BaGa₂Ge₂O₈ in P2₁/c | DFT-LDA (remark: of the electrons alone, at long wavelengths) | optical index n: 1.76 | birefringence: 0.0248
olivine Co₂SiO₄ | vdW-DF-cx | heat of formation: -1.56 eV atom⁻¹ [measured: formation enthalpy -1406.7 kJ/mol (olivine, 298.15 K)]
Bi₂Hg₃S₂Cl₈ in C2/m | DFT-LDA | lattice parameter along the a axis: 12.809 angstrom | cell parameter along the b axis: 7.330 angstrom | unit-cell edge length c: 9.083 angstrom | unit cell parameter beta: 118.15 ° [measured: a = 12.938, b = 7.383, c = 9.261 Å (on the paper's own axes)]
CsGdCdSe₃ in Cmcm | revPBE | spin moment at the Gd site: 6.89 Bohr magnetons
sulvanite Cu₃NbSe₄ | GGA-PBEsol | lattice parameter along the a axis: 5.591 angstrom [measured: a = 5.654 Å (powder)]
Cs₂In₂(Te₄O₁₀)(TeO₃)₂ in P1̄ | r2SCAN+D3 | computed minimum direct band gap: 3.60 eV
tolbachite (CuCl₂) in C2/m | optB86b-vdW | spin moment at the Cu site: 0.46 Bohr magnetons [measured: ordered moment 0.5 μB (for Cu, at 2 K, by neutron diffraction, on a powder)]
K₃Ta₂AsS₁₁ in Cc | HSE06 hybrid DFT | V/N: 26.4 Å3/atom [measured: volume 24.22 Å³/atom (100 K, diffraction)]
SrCd2Sb2 in P-3m1, on the r2SCAN+rVV10 structure | HSE06 hybrid DFT | computed bandgap: 0.64 eV
K2Mg(CO3)2 in R-3m | AM05 | V/N: 12.3 Å3/atom
LuN in Fm-3m | PBE+D3 | V/N: 13.2 Å3/atom [measured: volume 13.53 Å³/atom (diffraction)]
cubic SrTiO₃ | LAK | elastic stiffness c33: 341 GPa | elastic stiffness c44: 123 GPa | elastic stiffness c66: 123 GPa [measured: C44 121.5 GPa (cubic, single crystal, 298 K, adiabatic)]
Rb₃Ta₂AsS₁₁ in Cc, at the r2SCAN+rVV10 geometry | G₀W₀@PBE | computed minimum direct band gap: 3.17 eV [measured: optical gap 2.21 eV (powder, electronic absorption spectroscopy)]
NaCl-type SmS, valence configuration includes 4f | DFT-LDA | elastic stiffness c33: 201 GPa | elastic stiffness c44: 32.6 GPa | elastic stiffness c66: 32.6 GPa [measured: C44 25 GPa (cubic)]
Pb4FeSb6S14 in P21/c | r2SCAN0 | heat of formation: -0.48 eV atom⁻¹
half-Heusler TiCoSb in F-43m | vdW-DF3-opt2 | net spin moment: 0.00 μB per atom